DFT results

compound & symmetry & case & measured & theory & remark & result \\
\hline
B1 YbTe & - & - & volume 32.25 Å³/atom (diffraction) & vdW-DF2 & - & volume 34.4 Å³ per atom \\
Cs2AgVS4 & Fddd, orthorhombic & - & - & DFT (r2SCAN) & - & calculated band gap 1.61 eV \\
β-MnS & F-43m & - & volume 21.95 Å³/atom (diffraction) & LAK & - & volume 22.3 Å³ per atom \\
zinc-blende ZnS & F-43m & on the r2SCAN structure & refractive index 2.26 (infrared ATR material); ZnS (wurtzite, P63mc): size of the birefringence 0.004 (single crystal, at 1400 nm) & r²SCAN with independent particles and HSE06's gap, at 589 nm & - & refractive index 2.37; birefringence 0.000 \\
Rb2AgVS4 & Fddd & - & a = 5.82, b = 13.359, c = 23.184 Å (diffraction, on the paper's own axes) & rVV10 & - & lattice constant a 5.855 Å; lattice constant b 13.296 Å; lattice constant c 22.877 Å \\
Cr2SiO4 & Fddd, orthorhombic & - & - & PBE+U & in its own antiferromagnetic order & net magnetic moment 0.00 μB per atom \\
zircon-type ScPO4 & I41/amd, tetragonal & - & - & vdW-DF-cx & without LO-TO splitting & highest zone-center phonon frequency 1056 cm⁻¹ \\
In4Se3 & Pnnm, orthorhombic & - & - & PBE0 & - & formation energy -0.54 eV per atom \\
fcc Pb & - & - & shear modulus 5.5 GPa (fcc), Young's modulus 15.8 GPa, Poisson's ratio 0.43 (approximate), C11 49.5 GPa (single crystal, 298 K, adiabatic), C12 42 GPa (cubic, single crystal, 298 K, adiabatic) & revTPSS & - & isotropic shear modulus 13.9 GPa; isotropic Young's modulus 38.1 GPa; isotropic Poisson's ratio 0.366; elastic constant C11 56.7 GPa; elastic constant C12 42.8 GPa; elastic constant C13 42.8 GPa \\
tetragonal Ru2Ge3 & - & r2SCAN-optimized structure & band gap 0.34 eV (high-temperature, thermal gap) & GLLB-SC & - & calculated band gap 0.25 eV \\
B20 OsSi & - & r2SCAN-optimized structure & - & RPA & - & cohesive energy 6.90 eV per atom \\
wolframite-type MgMoO4 & - & - & MgMoO4 (C2/m): refractive index 1.82 (powder, at 589 nm, least principal value, grain immersion in white light) & hybrid DFT (HSE06) & of the electrons alone, at long wavelengths & refractive index 2.04; birefringence 0.220 \\
UB2 & P6/mmm, hexagonal & - & formation enthalpy -164.5 kJ/mol (298 K) & MS2 & - & formation energy -0.53 eV per atom \\
zinc-blende BP & - & - & Debye temperature 980 K (sphalerite, approximate, low-temperature form) & MS2 & - & longitudinal speed of sound 11.7 km/s; transverse speed of sound 7.70 km/s; Debye temperature 1107 K \\
ZrSiS & P4/nmm, tetragonal & - & - & r²SCAN+D4 & - & formation energy -1.39 eV per atom \\
B1 NbC & - & - & formation enthalpy -138.9 kJ/mol (298 K) & revPBE+D3 & - & formation energy -0.61 eV per atom \\
PdH & Fm-3m, cubic & - & - & DFT (PBE) & - & elastic constant C33 199 GPa; elastic constant C44 60.2 GPa; elastic constant C66 60.2 GPa \\
InCl3 & C2/m & - & - & r²SCAN+D3 & - & calculated least direct gap 4.21 eV \\
BaGa2Ge2O8 & P21/c & - & - & DFT (PBE) & of the electrons alone, at long wavelengths & refractive index 1.75; birefringence 0.0274 \\
NiAs-type NiS & - & - & - & RPBE & - & elastic constant C33 153 GPa; elastic constant C44 12.0 GPa; elastic constant C66 31.2 GPa \\
rock-salt CsF & - & r2SCAN-optimized structure & band gap 9.9 eV (rocksalt) & HSE06 with spin-orbit coupling & - & calculated band gap 7.23 eV \\
β-SrCN2 & - & - & - & HSE06+D3 & - & calculated least direct gap 5.45 eV \\
Na2In2SiS6 & Cc, monoclinic & - & - & optB86b-vdW & - & lattice constant a 12.051 Å; lattice constant b 7.782 Å; lattice constant c 12.251 Å; cell angle β 108.53 degrees \\
SrCd2Sb2 & P-3m1, trigonal & - & - & hybrid DFT (HSE06) & - & calculated band gap 0.61 eV \\